In the lab, CeB6 (Pm-3m) shows a = 4.13 Å (D2_1 (CaB6 type)). LDA gives cerium hexaboride (CeB<sub>6</sub>) in No. 221 a unit-cell edge length a of 4.057 Å.

Measurements on KTaO3 (Pm-3m) find a = 3.98 Å (cubic). r²SCAN+rVV10 predicts that KTaO3 in Pm-3m has a unit-cell edge length a of 3.981 Å.

In the lab, ZrO2 (P21/c) shows a = 5.147, b = 5.205, c = 5.319 Å (powder XRD, on the paper's own axes). vdW-DF-cx predicts that m-zirconium oxide has a unit-cell edge length a of 5.115 Å, a b of 5.246 Å, a unit cell dimension c of 5.266 Å and a β of 99.12 deg.

Measurements on AuCl3Cs (I4/mmm) find a = 7.495, c = 10.88 Å (tetragonal distorted perovskite, powder X-ray diffraction). BEEF-vdW predicts that tetragonal AuCl<sub>3</sub>Cs perovskite in No. 139 has a unit-cell edge length a of 7.750 Å and a unit cell dimension c of 11.387 Å.